Simulation summary

Within r2SCAN, ScY2P (space group R-3m) is found to have an atomic volume of 27.9 Å^3/atom.
Within LDA, MnP-type nickel monosilicide is found to have an atomic volume of 11.6 Å^3/atom. As measured, NiSi (Pnma) has a volume of 12.10 Å³/atom (diffraction).
Within HSE06, Ti2W3 (space group R-3m) (+3% biaxial strain in the (0001) plane) (remark: without LO-TO splitting) is found to have a highest Γ-point phonon frequency of 279 cm^-1.
Within r2SCAN+SOC, BaAu2PbTe4 (space group I222) is found to have an atomic volume of 35.8 Å^3/atom.
hexagonal close-packed rhenium was studied in SG4, where its DOS near E_F (about ±0.4 eV) equals 0.843 states/eV per atom.
RbLaSe2 (space group P-3m1) was studied in PET-OMAD-S (machine-learned potential), where its formation enthalpy equals -1.65 eV/atom.
Within PBEsol, RuAu (space group P-3m1) is found to have a C13 of 138.6 GPa, a C33 of 298.0 GPa, a C44 of 32.66 GPa, a ħω_p (directional average) of 6.065 eV, an in-plane Drude plasma frequency of 6.849 eV and a Drude plasma energy ħω_p along the c axis of 4.067 eV.
PbHgSTe (space group Pmm2) was studied in PBEsol (remark: doubtful: it relaxed to a cell whose proportions differ from the given one's by over 8%), where its formation enthalpy equals -0.18 eV/atom.